First-principles data

When La3CoSi3 (P-1) is calculated with HSE06, the computed bandgap energy is 0.00 eV.
We ran r²SCAN on KAc₂RuO₅ (No. 127) and found that its computed bandgap energy is 1.68 eV.
We ran r2SCAN+U on Ac₃Cu₂CoO₉ (No. 164) and found that its computed bandgap energy is 0.00 eV.
We ran HSE06 on YCuTe2 (P-421m) and found that its computed bandgap energy is 1.41 eV. Experimentally, YCuTe2 (low-temperature trigonal, P-3m1) has a band gap of 0.6 eV (ceramic).
When HgRh₂S₄ (No. 227) is calculated with HSE06, the computed bandgap energy is 1.69 eV.
When LaCr₄Am₃O₁₂ (No. 6) is calculated with HSE06, the computed bandgap energy is 2.81 eV.
When AuOCl (R-3) is calculated with HSE06, the computed bandgap energy is 2.37 eV.
When Mg₆ZnFeO₈ (No. 65) is calculated with HSE06, the computed bandgap energy is 2.97 eV.
When TiZnAl6 (P4/mmm) is calculated with r²SCAN, the computed bandgap energy is 0.00 eV.
We ran r2SCAN+U on Ca₂La₂CuTi₃O₁₂ (No. 123) and found that its computed bandgap energy is 1.22 eV.
When C₄H₈AgNO₂S (No. 19) is calculated with r2SCAN+rVV10, the computed bandgap energy is 3.75 eV.
When ordered ScHf₀.₅Zr₀.₅N₂ (No. 10) is calculated with r²SCAN, the computed bandgap energy is 0.00 eV.